Calculated properties

Calculations on SnGe (space group F-43m) (-0.75% biaxial strain in the (110) plane) with GFN1-xTB (tight binding) yield a volume of 28.1 Å³ per atom.
Calculations on ordered ZrS₀.₅Se₀.₅Te (space group P3m1) (+0.5% strain applied along the [112̄0] axis) with HSE06+D3(BJ) yield a volume of 25.4 Å³ per atom.
With r²SCAN, we obtain for GeGa₂O₄ (space group Ama2) (biaxial ε∥ = -1%, (010) plane) a volume of 14.5 Å³ per atom.
Calculations on chalcopyrite CuBSe₂ with PET-MAD-S 1.6 (machine-learned potential) yield a volume of 16.9 Å³ per atom.
Calculations on AgCsF₅ (space group C2/m) with r²SCAN yield a volume of 17.9 Å³ per atom.
With mBEEF, we obtain for ordered In₀.₄Al₀.₆As₀.₄Sb₀.₆ (space group R3m) a volume of 28.9 Å³ per atom.
With MACE-MPA-0 (machine-learned potential), we obtain for Rb4IrO4 (space group C2/m) a volume of 22.7 Å³ per atom.
Calculations on AlGa₂As₃ (space group P3m1) (biaxial ε∥ = +3.6%, (0001) plane) with PET-OMat-S (machine-learned potential) yield a volume of 25.1 Å³ per atom.
With rVV10, we obtain for 2H-VTe₂ (space group P6₃/mmc) a volume of 26.6 Å³ per atom. In the lab, VTe2 (C2/m) shows a volume of 24.47 Å³/atom (diffraction).
Calculations on Y₂TlCsSe₄ (space group P6̄m2) with GGA-PBEsol yield a volume of 29.5 Å³ per atom.
Calculations on Ge₂Se (space group P2₁/m) with r²SCAN+rVV10 yield a volume of 24.6 Å³ per atom.
Calculations on ordered In₀.₅Ga₀.₂₅Al₀.₂₅P (space group P3m1) with TM yield a volume of 22.7 Å³ per atom.
Calculations on Li2TlAsI6 (space group R-3) (-1% uniaxial strain along [0001]) with GGA-PBEsol yield a volume of 35.6 Å³ per atom.
Calculations on TaNbPt2Pd8 (space group C2/m) (+3% uniaxial strain along [100]) with CHGNet 0.3.0 (machine-learned potential) yield a volume of 15.7 Å³ per atom.
With GGA-PBEsol, we obtain for Hg3ZnSe2Te2 (space group Amm2) a volume of 29.9 Å³ per atom.
With GGA-PBEsol, we obtain for TaZr2CN2 (space group Imm2) a volume of 11.6 Å³ per atom.
Calculations on SnHfO₄ (space group C2/c) (biaxial ε∥ = -0.75%, (100) plane) with r²SCAN+SOC yield a volume of 11.2 Å³ per atom.
With r²SCAN+D3(BJ), we obtain for ZnPd₂Pt₂ (space group Immm) a volume of 14.5 Å³ per atom.
Calculations on Sr₂N₂Cl (space group C2/c) (biaxial ε∥ = -2%, (001) plane) with r²SCAN yield a volume of 19.4 Å³ per atom.
With r²SCAN+rVV10, we obtain for PbClI (space group P-1) a volume of 35.1 Å³ per atom.
With optPBE-vdW, we obtain for AgPt₄ (space group C2/m) a volume of 16.2 Å³ per atom.
With DFT-LDA, we obtain for Nb2Al (space group I4/mcm) a volume of 16.7 Å³ per atom.
With PET-OMat-S (machine-learned potential), we obtain for Na2AgTlCl6 (space group R3) a volume of 26.3 Å³ per atom.
With BEEF-vdW, we obtain for HgZn₅O₆ (space group C2/m) a volume of 11.3 Å³ per atom.